Simulation summary

PBEsol gives O2RbSc in R-3m a low-frequency dielectric constant of 19.
PBEsol gives ordered ZnS0.25Se0.5Te0.25 in Pmm2 (remark: doubtful: the k-mesh, or the interpolation on it, may be too coarse) a low-frequency dielectric constant of 11.
PBEsol predicts that ordered GaP0.75As0.25 in R3m (remark: doubtful) has a low-frequency dielectric constant of 13.
Experiment gives unstrained Li3N (P6/mmm) a static permittivity of 10.5 (in the basal plane, infrared reflectivity). r²SCAN predicts that Li3N in P6/mmm (-1% biaxial strain in the (0001) plane) has a low-frequency dielectric constant of 10.